Calculated properties

According to PET-MAD-S 1.6 (machine-learned potential), GaAl4As4Sb in R3m (remark: without LO-TO splitting) has a highest optical phonon frequency at Γ of 381 cm⁻¹.
At the LDA level, TaMoS4 in P-6m2 shows a formation enthalpy of -1.14 eV/atom.
At the LDA level, the point defect Al_{Sn} in antifluorite Mg2Sn (sublattice concentration 1/8) shows a density of states N(E) averaged over approximately E_F ± 0.4 eV of 0.173 states/eV per atom.
According to r2SCAN, the YAuPb(110) surface in F-43m (thickness t = 7.1 Å) (remark: doubtful: it includes the strain energy of another functional's geometry) has a specific surface energy of 1.15 J/m^2.
According to PBEsol, the MnFe3(010) surface in Cmmm (thickness t = 3.9 Å) (remark: doubtful) has a mean nearest-neighbor separation of 2.354 angstrom, a vertical distance between the film's topmost and bottommost nuclei of 2.015 angstrom and a shortest interatomic distance d_min of 2.171 angstrom.
At the r2SCAN level, TaNbTiVSe8 in P-1 shows a density of states N(E) averaged over approximately E_F ± 0.4 eV of 0.421 states/eV per atom, an electron spin polarization in an energy window around E_F of 53.03 % and a maximum site-projected spin moment of 1.869 Bohr magnetons.
At the PBEsol level, PtSn3P2 in P1 shows a density of states N(E) averaged over approximately E_F ± 0.4 eV of 0.181 states/eV per atom.
At the HSE06+D3(BJ) level, the point defect Si_{Ge} (site 3 of 3) in a sheet of GeP (sublattice concentration 1/18) shows an IP of 6.02 eV.
According to LDA, a sheet of MoReS4 in C2/m (2 layers) has an electron work function of 4.70 eV.
At the PBEsol level, SnGe2N4 in P21/m shows a unit cell dimension a of 8.269 angstrom, a cell length b of 3.190 angstrom, a length of lattice vector c of 8.338 angstrom, a mass density of 5.526 g/cm³, a mean nearest-neighbor separation of 1.866 angstrom and a β (conventional cell) of 119.0 °.
According to PBE+D3(BJ), an atomically thin sheet of 2H-SnS2 (layer count 4) has an IP of 6.62 eV. Experiment gives SnS2 (P-3m1) an ionisation energy of 6.44 eV (single crystal, 300 K, slight surface contamination, possible band bending, XPS).
According to HSE06, ordered AlP0.5As0.5 in P3m1 has a calculated energy band gap of 2.40 eV.
According to PBEsol, the point defect Li_{Cd} in cubic CdTe (sublattice concentration 1/16) has a calculated largest eigenvalue gap in the neighborhood of the Fermi level of 0.834 eV and a calculated energy gap between occupied and unoccupied states of 0.000 eV. Measurements on undoped CdTe (F-43m) find a band gap of 1.44 eV.
At the optB88-vdW level, the PtAu(110) surface in P4/mmm (thickness t = 12.1 Å) (remark: doubtful: the k-mesh, or the interpolation on it, may be too coarse) shows a density of states N(E) averaged over approximately E_F ± 0.2 eV of 0.933 states/eV per atom.
According to r2SCAN, the hexagonal NiSe(10-10) surface (thickness t = 6.3 Å) has a specific surface energy of 0.46 J/m^2.
According to LAK, the neutral point defect V_{Si} (next to 3 Mo, 5 Si and 2 W) in W2MoSi6 in Fmmm (27-site supercell) has a density of states N(E) averaged over approximately E_F ± 0.4 eV of 0.324 states/eV per atom.